Crystal  Symmetry  Theory  Formation energy per atom [eV atom⁻¹]  experiment
β-UO3  P21  r²SCAN  -3.19  formation enthalpy = -1220.3 kJ/mol (β, 298.15 K, solution calorimetry)
NbS2Cl2  No. 12  vdW-DF2  -1.18  -
α-IrV  No. 65  r2SCAN+rVV10, corrected for spin-orbit coupling  -0.59  -
AgTi2  No. 139  MACE-MPA-0 (a learned potential that was trained on PBE), at its own relaxed structure and not DFT's  -0.07  formation enthalpy = -6.901 kJ/mol (powder, direct synthesis calorimetry)
Sn2ZnK2Se6  No. 130  r2SCAN+D3  -0.87  -
niobium hemicarbide  No. 62  PBE+D3  -0.52  Nb2C (phase not stated): formation enthalpy = -190 kJ/mol, or -0.65641 eV/atom (298 K)
Co3YB2  No. 191  optB86b-vdW  -0.53  -
B6O  R-3m  BEEF-vdW  -0.69  -
Al2NiY  No. 63  PBE  -0.66  -
Pb3BiP3O12  No. 9  HSE06  -1.97  -
alpha-germanium(II) sulfide  -  PET-OMATPES (a learned potential that was trained on r2SCAN), at its own relaxed structure and not DFT's  -0.24  formation enthalpy = -69 kJ/mol, or -0.358 eV/atom (orthorhombic)
La3Si2  No. 127  HSEsol  -0.72  -
YB4  P4/mbm  HSEsol  -0.66  formation enthalpy = -261.7 kJ/mol (UB4 type, 298 K, reaction calorimetry with Pt)
TiCu2Rb2S4  No. 132  PBE+D3  -1.08  -
Ni3S4  Fd-3m  PBEsol  -0.48  formation enthalpy = -301.1 kJ/mol (298.15 K, assessed value in thermochemical tables)
GaZrPd2  No. 225  HSE06  -0.87  -